{"compound": "rhombohedral Ba2SbI", "space_group": "R-3m, rhombohedral", "method": "HSE", "theoretical electronic band gap [eV]": 1.53}
{"compound": "scheelite WCaO4", "method": "r²SCAN", "enthalpy of formation [eV per atom]": -2.88, "observed": "formation enthalpy -1645.2 kJ/mol, or -2.8419 eV/atom (scheelite, 298.15 K)"}
{"compound": "tetragonal PtSmSi", "space_group": "I41md, tetragonal", "method": "r²SCAN, from the Fermi surface", "average plasma frequency [eV]": 3.89}
{"compound": "TmPt2Si2", "space_group": "I4/mmm", "method": "r²SCAN", "remark": "4f moments left out", "net magnetic moment μ [μB/atom]": 0.00}
{"compound": "trigonal CdAgNaSe2", "space_group": "P3m1, trigonal", "system": "gap: HSE06, wavelength: 589, thickness: 500", "method": "r²SCAN with independent particles and HSE06's gap", "IPA optical dielectric constant": 6.59}
{"compound": "ScPtSi", "space_group": "Pnma", "method": "r²SCAN", "root-mean-square band velocity at EF [10⁵ m/s]": 5.17}
{"compound": "Na2TiF6", "space_group": "P321", "method": "r²SCAN, of the electrons alone, at long wavelengths", "birefringence Δn": 0.011, "real part of the refractive index": 1.443, "observed": "refractive index 1.412 (hexagonal, at 589 nm, along c)"}
{"compound": "Ni2TiAl", "space_group": "Fm-3m", "method": "GGA-PBEsol", "enthalpy of formation [eV per atom]": -0.64}
{"compound": "cubic NaSbF6", "space_group": "Fm-3m, cubic", "method": "r²SCAN", "remark": "without LO-TO splitting", "maximum zone-center phonon frequency (no LO-TO splitting) [cm⁻¹]": 655}
{"compound": "tetragonal Bi2Os", "space_group": "I4/mcm, tetragonal", "method": "r²SCAN", "enthalpy of formation [eV per atom]": 0.61}
{"compound": "hexagonal GaKGe", "space_group": "P63/mmc, hexagonal", "method": "r²SCAN+rVV10", "enthalpy of formation [eV per atom]": -0.28}
{"compound": "Cr3Si-type PtMo3", "method": "GGA-PBEsol", "enthalpy of formation [eV per atom]": -0.13}
{"compound": "cubic AlCs3F6", "space_group": "Fm-3m, cubic", "method": "PBE0", "volume per atom [Å³/atom]": 20.3, "observed": "volume 20.26 Å³/atom (diffraction)"}
{"compound": "tetragonal LiKTe", "space_group": "P4/nmm, tetragonal", "method": "r²SCAN", "volume per atom [Å³/atom]": 30.1, "observed": "volume 30.12 Å³/atom (diffraction)"}
{"compound": "trigonal TiK2F6", "space_group": "P-3m1, trigonal", "method": "r²SCAN+rVV10", "enthalpy of formation [eV per atom]": -3.58}
{"compound": "BiScO3", "space_group": "R3c", "method": "Boltzmann equation in r²SCAN", "r²SCAN-calculated mean κph at 300 K [W/mK]": 3.4, "ratio of maximum to minimum directional lattice thermal conductivity at 300 K from the Boltzmann transport equation with the r2SCAN functional": 1.06, "lowest directional κL at 300 K (r2SCAN, phonon BTE) [W/mK]": 3.35, "mean phonon Γ/ω at 300 K (r2SCAN BTE) [%]": 4.5}
{"compound": "tetragonal LiNaS", "space_group": "P4/nmm, tetragonal", "method": "GGA-PBEsol", "theoretical smallest direct gap [eV]": 3.10}
{"compound": "trigonal ZnCuLaP2", "space_group": "P3m1, trigonal", "method": "r²SCAN", "εs": 25.8}
{"compound": "monoclinic Rb2TeO3", "space_group": "C2/m, monoclinic", "method": "HSE", "theoretical electronic band gap [eV]": 4.84}
{"compound": "hexagonal AgKTe", "space_group": "P63/mmc, hexagonal", "method": "r²SCAN+rVV10", "shear modulus [GPa]": 18, "Young's modulus (Y) [GPa]": 44}
{"compound": "Ba2BiCl", "space_group": "R-3m", "method": "HSE", "theoretical smallest direct gap [eV]": 1.43}
{"compound": "L10 CuAu", "space_group": "P4/mmm", "method": "r²SCAN", "density [g cm⁻³]": 14.89, "E_compound − E_competing phases [meV atom⁻¹]": -7, "energy of cohesion [eV per atom]": 3.71, "density of states at the Fermi energy [per eV per atom]": 0.28, "observed": "CuAu (tetra-auricupride, P4/mmm): density 15.03 g/cm³"}
{"compound": "rhombohedral BiCa2Br", "space_group": "R-3m, rhombohedral", "method": "r²SCAN+rVV10", "highest ²⁰⁹Bi NQR frequency [MHz]": 26.1}
{"compound": "rhombohedral LuRbTe2", "space_group": "R-3m, rhombohedral", "method": "r²SCAN+rVV10", "enthalpy of formation [eV per atom]": -1.57}
{"compound": "orthorhombic HfNBr", "space_group": "Pmmn, orthorhombic", "method": "r²SCAN+D4", "electron DOS mass [m0]": 1.41, "minimum CB to CB+1 separation ΔE_min around the CBM [eV]": 1.07, "smallest principal value of the conduction-band effective mass tensor [m0]": 0.32, "energy separation to the next conduction band at the CBM [eV]": 1.16, "hole density-of-states effective mass [m0]": 1.36, "smallest separation ΔE_min to the next band for near-edge hole states [eV]": 0.65}
{"compound": "K2GeF6", "space_group": "P-3m1", "method": "r²SCAN+rVV10", "εs": 5.7}
{"compound": "scheelite-type MoCaO4", "method": "r²SCAN", "mh* along the heaviest direction [m0]": 16.63, "splitting between the top two valence bands at the VBM [eV]": 0.00, "minimum CB to CB+1 separation ΔE_min around the CBM [eV]": 0.22, "smallest separation ΔE_min to the next band for near-edge hole states [eV]": 0.00}
{"compound": "tetragonal AlZr", "space_group": "P4/mmm, tetragonal", "method": "GGA-PBE", "density [g cm⁻³]": 5.08, "E_compound − E_competing phases [meV atom⁻¹]": 46, "energy of cohesion [eV per atom]": 5.26, "density of states at the Fermi energy [per eV per atom]": 0.77, "observed": "AlZr (Cmcm): density 5.022 g/cm³ (X-ray density)"}
{"compound": "cubic Cr3Ge", "space_group": "Pm-3n, cubic", "method": "GGA-PBEsol", "volume per atom [Å³/atom]": 11.6}
{"compound": "TlZr2C MAX phase", "method": "r²SCAN", "net magnetic moment μ [μB/atom]": 0.00}
{"compound": "tetragonal In3PtSr", "space_group": "I4mm, tetragonal", "method": "anisotropic Eliashberg theory in r²SCAN", "superconducting transition temperature from anisotropic Eliashberg theory with the r2SCAN functional [K]": 0.5}
{"compound": "cubic ordered Ga0.25Al0.75", "space_group": "Pm-3m, cubic", "method": "GGA-PBEsol", "constant-volume pressure rise per kelvin at 300 K from DFT-PBEsol [MPa/K]": 5.22}